Relaxed structures from a DFT study of Rh on Si's site in Si (Fd-3m); neutral

They can include metastable forms, forms that only their symmetry keeps from distorting, and reference structures, such as a clean host or a free molecule. Many lattices were held, and may come from another functional.

A supercell with the defect (1 Rh and 63 Si atoms, net moment 1 μB), relaxed in r2SCAN:
64
Lattice="0 0 10.8796 0 -10.8796 0 10.8796 0 0" pbc="T T T"
Rh 0.68 -10.199 0.678
Si 6.12 -10.199 0.678
Si 3.392 -7.488 0.684
Si 8.848 -7.487 0.673
Si 0.68 -4.76 0.678
Si 6.12 -4.76 0.679
Si 3.392 -2.032 0.673
Si 8.848 -2.032 0.684
Si 10.221 -8.86 2.018
Si 4.76 -8.84 2.038
Si 2.039 -6.12 2.038
Si 7.482 -6.122 2.04
Si 4.758 -3.398 2.04
Si 10.201 -3.4 2.038
Si 2.02 -0.659 2.018
Si 7.48 -0.679 2.038
Si 3.392 -10.194 3.391
Si 8.848 -10.205 3.391
Si 0.686 -7.487 3.391
Si 6.121 -7.481 3.397
Si 3.399 -4.759 3.397
Si 8.842 -4.76 3.397
Si 0.675 -2.032 3.391
Si 6.119 -2.038 3.397
Si 2.04 -8.84 4.758
Si 7.482 -8.838 4.756
Si 4.76 -6.12 4.758
Si 10.199 -6.122 4.756
Si 2.042 -3.398 4.756
Si 7.481 -3.399 4.758
Si 4.758 -0.681 4.756
Si 10.201 -0.679 4.758
Si 0.68 -10.199 6.118
Si 6.12 -10.199 6.118
Si 3.399 -7.481 6.119
Si 8.841 -7.481 6.118
Si 0.68 -4.76 6.118
Si 6.12 -4.76 6.118
Si 3.399 -2.038 6.117
Si 8.842 -2.038 6.119
Si 4.758 -8.838 7.48
Si 10.201 -8.84 7.478
Si 2.042 -6.122 7.48
Si 7.481 -6.12 7.479
Si 4.76 -3.399 7.479
Si 10.199 -3.398 7.48
Si 2.04 -0.679 7.478
Si 7.482 -0.681 7.48
Si 3.393 -10.205 8.846
Si 8.848 -10.194 8.846
Si 0.675 -7.487 8.846
Si 6.119 -7.481 8.84
Si 3.399 -4.76 8.84
Si 8.842 -4.759 8.84
Si 0.686 -2.032 8.846
Si 6.121 -2.038 8.84
Si 2.02 -8.86 10.218
Si 7.48 -8.84 10.199
Si 4.758 -6.122 10.197
Si 10.201 -6.12 10.199
Si 2.04 -3.399 10.199
Si 7.482 -3.397 10.197
Si 4.76 -0.679 10.199
Si 10.221 -0.659 10.218

A supercell with the defect (1 Rh and 215 Si atoms, net moment 1 μB), relaxed in r2SCAN:
216
Lattice="0 0 16.3194 0 -16.3194 0 16.3194 0 0" pbc="T T T"
Rh 0.618 -15.578 0.741
Si 6.12 -15.643 0.676
Si 11.563 -15.638 0.681
Si 3.369 -12.956 0.686
Si 8.84 -12.921 0.679
Si 14.259 -12.899 0.69
Si 0.679 -10.203 0.681
Si 6.11 -10.212 0.681
Si 11.549 -10.189 0.682
Si 3.401 -7.482 0.678
Si 8.837 -7.477 0.681
Si 14.281 -7.48 0.679
Si 0.684 -4.761 0.676
Si 6.123 -4.763 0.676
Si 11.572 -4.749 0.681
Si 3.409 -2.049 0.663
Si 8.842 -2.041 0.678
Si 14.316 -2.009 0.686
Si 2.015 -0.655 1.937
Si 4.761 -14.282 2.038
Si 10.2 -14.278 2.041
Si 2.032 -11.567 2.041
Si 7.479 -11.561 2.04
Si 12.902 -11.542 2.047
Si 4.757 -8.843 2.04
Si 10.192 -8.832 2.041
Si 15.638 -8.84 2.041
Si 2.04 -6.121 2.038
Si 7.479 -6.119 2.038
Si 12.921 -6.119 2.04
Si 4.764 -3.404 2.035
Si 10.203 -3.397 2.04
Si 15.642 -3.401 2.038
Si 7.481 -0.68 2.038
Si 12.927 -0.672 2.042
Si 15.586 -14.226 2.094
Si 3.369 -15.634 3.363
Si 8.84 -15.64 3.399
Si 14.259 -15.629 3.42
Si 0.67 -12.899 3.42
Si 6.119 -12.921 3.398
Si 11.555 -12.916 3.403
Si 3.396 -10.205 3.397
Si 8.836 -10.198 3.399
Si 14.276 -10.195 3.403
Si 0.681 -7.48 3.399
Si 6.118 -7.48 3.397
Si 11.558 -7.476 3.399
Si 3.399 -4.757 3.393
Si 8.84 -4.758 3.397
Si 14.281 -4.759 3.398
Si 0.674 -2.009 3.363
Si 6.117 -2.039 3.393
Si 11.565 -2.036 3.397
Si 2.039 -3.382 4.739
Si 4.742 -0.68 4.739
Si 2.032 -14.278 4.752
Si 7.479 -14.279 4.758
Si 12.902 -14.273 4.778
Si 4.757 -11.562 4.758
Si 10.195 -11.557 4.762
Si 15.633 -11.542 4.778
Si 2.038 -8.842 4.759
Si 7.476 -8.838 4.76
Si 12.917 -8.834 4.762
Si 4.758 -6.118 4.757
Si 10.198 -6.116 4.76
Si 15.639 -6.119 4.758
Si 7.478 -3.398 4.757
Si 12.922 -3.397 4.758
Si 10.202 -0.678 4.76
Si 15.638 -0.672 4.752
Si 0.679 -15.638 6.117
Si 6.109 -15.638 6.107
Si 11.549 -15.637 6.13
Si 3.396 -12.923 6.115
Si 8.836 -12.92 6.122
Si 14.276 -12.916 6.124
Si 0.678 -10.189 6.13
Si 6.117 -10.201 6.118
Si 11.559 -10.199 6.121
Si 3.399 -7.481 6.116
Si 8.839 -7.479 6.119
Si 14.28 -7.476 6.122
Si 6.12 -4.76 6.116
Si 11.561 -4.757 6.119
Si 0.679 -4.749 6.107
Si 3.397 -2.037 6.112
Si 8.841 -2.039 6.116
Si 14.282 -2.036 6.115
Si 4.757 -14.279 7.476
Si 10.192 -14.278 7.487
Si 15.638 -14.278 7.479
Si 2.038 -11.56 7.478
Si 7.476 -11.559 7.481
Si 12.917 -11.557 7.485
Si 4.757 -8.84 7.479
Si 10.199 -8.838 7.481
Si 15.638 -8.832 7.487
Si 2.04 -6.116 7.473
Si 7.479 -6.119 7.479
Si 12.919 -6.116 7.481
Si 4.759 -3.399 7.473
Si 10.2 -3.397 7.479
Si 15.639 -3.397 7.477
Si 2.038 -0.678 7.476
Si 7.476 -0.68 7.473
Si 12.92 -0.678 7.478
Si 3.401 -15.641 8.837
Si 8.837 -15.638 8.842
Si 14.281 -15.64 8.839
Si 0.681 -12.921 8.839
Si 6.118 -12.923 8.84
Si 11.558 -12.92 8.843
Si 3.399 -10.203 8.839
Si 8.839 -10.201 8.84
Si 14.28 -10.198 8.843
Si 0.679 -7.477 8.842
Si 6.12 -7.482 8.838
Si 11.561 -7.479 8.84
Si 3.401 -4.762 8.834
Si 8.842 -4.76 8.838
Si 14.282 -4.758 8.84
Si 0.682 -2.041 8.837
Si 6.121 -2.042 8.834
Si 11.563 -2.039 8.839
Si 2.04 -14.282 10.198
Si 7.479 -14.281 10.201
Si 12.921 -14.279 10.201
Si 4.758 -11.562 10.201
Si 10.198 -11.559 10.203
Si 15.639 -11.561 10.201
Si 2.04 -8.847 10.203
Si 7.479 -8.841 10.2
Si 12.919 -8.838 10.203
Si 4.76 -6.122 10.197
Si 10.201 -6.119 10.2
Si 15.641 -6.119 10.201
Si 2.041 -3.403 10.194
Si 7.482 -3.4 10.197
Si 12.922 -3.397 10.202
Si 4.763 -0.682 10.194
Si 10.206 -0.68 10.203
Si 15.642 -0.68 10.198
Si 3.406 -2.046 11.55
Si 0.684 -15.643 11.559
Si 6.123 -15.644 11.556
Si 11.572 -15.638 11.57
Si 3.399 -12.926 11.563
Si 8.84 -12.923 11.561
Si 14.281 -12.921 11.56
Si 0.679 -10.212 11.57
Si 6.12 -10.204 11.559
Si 11.561 -10.201 11.562
Si 3.401 -7.486 11.558
Si 8.842 -7.482 11.559
Si 14.282 -7.48 11.561
Si 0.684 -4.763 11.556
Si 6.123 -4.763 11.556
Si 11.564 -4.76 11.56
Si 8.845 -2.041 11.558
Si 14.286 -2.039 11.563
Si 4.764 -14.285 12.915
Si 10.203 -14.279 12.923
Si 15.642 -14.282 12.918
Si 2.039 -11.581 12.938
Si 7.478 -11.562 12.922
Si 12.922 -11.562 12.922
Si 4.759 -8.846 12.92
Si 10.2 -8.84 12.922
Si 15.639 -8.843 12.922
Si 2.041 -6.125 12.916
Si 7.482 -6.122 12.919
Si 12.922 -6.118 12.922
Si 4.763 -3.403 12.916
Si 10.206 -3.399 12.921
Si 15.644 -3.405 12.915
Si 2.049 -0.689 12.908
Si 7.485 -0.682 12.916
Si 12.941 -0.679 12.938
Si 3.409 -15.657 14.27
Si 8.842 -15.641 14.279
Si 14.316 -15.633 14.31
Si 0.674 -12.956 14.31
Si 6.117 -12.926 14.28
Si 11.565 -12.922 14.283
Si 3.397 -10.207 14.282
Si 8.841 -10.203 14.28
Si 14.282 -10.205 14.283
Si 0.682 -7.482 14.279
Si 6.121 -7.486 14.278
Si 11.563 -7.481 14.28
Si 3.406 -4.77 14.273
Si 8.845 -4.762 14.278
Si 14.286 -4.757 14.28
Si 0.697 -2.049 14.27
Si 6.129 -2.046 14.273
Si 11.567 -2.037 14.283
Si 7.481 -14.282 15.64
Si 12.927 -14.278 15.648
Si 4.742 -11.581 15.64
Si 10.202 -11.56 15.642
Si 15.638 -11.567 15.648
Si 2.038 -8.843 15.641
Si 7.476 -8.846 15.639
Si 12.92 -8.842 15.642
Si 4.763 -6.125 15.638
Si 10.206 -6.116 15.64
Si 15.642 -6.121 15.64
Si 2.049 -3.411 15.631
Si 7.485 -3.403 15.638
Si 12.941 -3.382 15.64
Si 4.771 -0.689 15.631
Si 10.203 -0.678 15.641
Si 2.015 -14.382 15.664
Si 15.742 -0.656 15.664

A supercell with the defect (1 Rh and 63 Si atoms, net moment 1 μB), relaxed in HSE06 with r2SCAN's correction to the forces for the k-mesh:
64
Lattice="0 0 10.8634 0 -10.8634 0 10.8634 0 0" pbc="T T T"
Rh 0.677 -10.183 0.68
Si 6.112 -10.185 0.678
Si 3.386 -7.48 0.685
Si 8.834 -7.476 0.674
Si 0.68 -4.754 0.678
Si 6.111 -4.753 0.677
Si 3.39 -2.032 0.671
Si 8.838 -2.028 0.685
Si 4.752 -8.826 2.037
Si 10.2 -8.842 2.022
Si 2.034 -6.11 2.038
Si 7.469 -6.111 2.04
Si 4.75 -3.392 2.039
Si 10.184 -3.394 2.037
Si 2.016 -0.658 2.012
Si 7.468 -0.677 2.038
Si 3.386 -10.179 3.383
Si 8.834 -10.19 3.388
Si 0.684 -7.476 3.388
Si 6.112 -7.47 3.393
Si 3.395 -4.753 3.392
Si 8.828 -4.754 3.393
Si 0.673 -2.028 3.383
Si 6.111 -2.037 3.392
Si 2.037 -3.39 4.75
Si 4.748 -0.679 4.75
Si 2.035 -8.826 4.753
Si 7.468 -8.824 4.753
Si 4.751 -6.109 4.754
Si 10.181 -6.111 4.753
Si 7.467 -3.393 4.754
Si 10.184 -0.677 4.753
Si 0.68 -10.185 6.109
Si 6.111 -10.186 6.11
Si 3.395 -7.471 6.11
Si 8.828 -7.47 6.11
Si 0.681 -4.753 6.11
Si 6.112 -4.754 6.109
Si 3.395 -2.037 6.107
Si 8.829 -2.037 6.11
Si 4.75 -8.824 7.471
Si 10.184 -8.826 7.469
Si 2.037 -6.114 7.473
Si 7.467 -6.109 7.471
Si 4.752 -3.394 7.47
Si 10.182 -3.392 7.472
Si 2.036 -0.678 7.468
Si 7.472 -0.679 7.473
Si 3.39 -10.193 8.831
Si 8.838 -10.179 8.835
Si 0.673 -7.48 8.835
Si 6.111 -7.471 8.827
Si 3.395 -4.756 8.826
Si 8.829 -4.753 8.827
Si 0.688 -2.032 8.831
Si 6.114 -2.037 8.826
Si 2.016 -8.852 10.205
Si 7.468 -8.826 10.187
Si 4.748 -6.114 10.184
Si 10.184 -6.11 10.187
Si 2.036 -3.395 10.186
Si 7.472 -3.39 10.184
Si 4.753 -0.678 10.186
Si 10.21 -0.658 10.205

A supercell with the defect (1 Rh and 63 Si atoms, net moment 1 μB), relaxed in PBEsol with r2SCAN's correction to the forces for the k-mesh:
64
Lattice="0 0 10.8716 0 -10.8716 0 10.8716 0 0" pbc="T T T"
Rh 0.693 -10.206 0.664
Si 6.115 -10.193 0.679
Si 3.392 -7.479 0.685
Si 8.851 -7.492 0.673
Si 0.68 -4.756 0.678
Si 6.118 -4.759 0.682
Si 3.384 -2.025 0.68
Si 8.838 -2.033 0.685
Si 10.239 -8.879 1.993
Si 4.755 -8.833 2.038
Si 2.037 -6.113 2.039
Si 7.481 -6.122 2.039
Si 4.752 -3.394 2.04
Si 10.192 -3.396 2.038
Si 2.009 -0.65 2.026
Si 7.472 -0.678 2.039
Si 3.392 -10.187 3.392
Si 8.851 -10.199 3.38
Si 0.686 -7.492 3.38
Si 6.119 -7.477 3.394
Si 3.397 -4.755 3.396
Si 8.836 -4.76 3.394
Si 0.674 -2.033 3.392
Si 6.114 -2.038 3.396
Si 7.481 -8.833 4.749
Si 10.192 -6.122 4.749
Si 2.037 -8.833 4.758
Si 4.757 -6.116 4.756
Si 2.04 -3.395 4.759
Si 7.475 -3.398 4.756
Si 4.754 -0.681 4.758
Si 10.192 -0.678 4.758
Si 0.68 -10.193 6.115
Si 6.118 -10.19 6.112
Si 3.397 -7.475 6.116
Si 8.836 -7.477 6.111
Si 0.677 -4.759 6.112
Si 6.115 -4.756 6.115
Si 3.394 -2.035 6.118
Si 8.834 -2.038 6.116
Si 4.753 -8.831 7.478
Si 10.192 -8.833 7.475
Si 2.04 -6.113 7.476
Si 7.475 -6.116 7.474
Si 4.754 -3.395 7.476
Si 10.19 -3.394 7.478
Si 2.034 -0.675 7.48
Si 7.472 -0.681 7.476
Si 3.384 -10.193 8.846
Si 8.838 -10.187 8.838
Si 0.674 -7.479 8.838
Si 6.114 -7.475 8.833
Si 3.394 -4.753 8.836
Si 8.834 -4.755 8.833
Si 0.68 -2.026 8.846
Si 6.112 -2.035 8.836
Si 2.01 -8.846 10.22
Si 7.473 -8.833 10.194
Si 4.754 -6.113 10.191
Si 10.192 -6.113 10.194
Si 2.034 -3.391 10.197
Si 7.472 -3.395 10.191
Si 4.75 -0.675 10.197
Si 10.205 -0.652 10.22
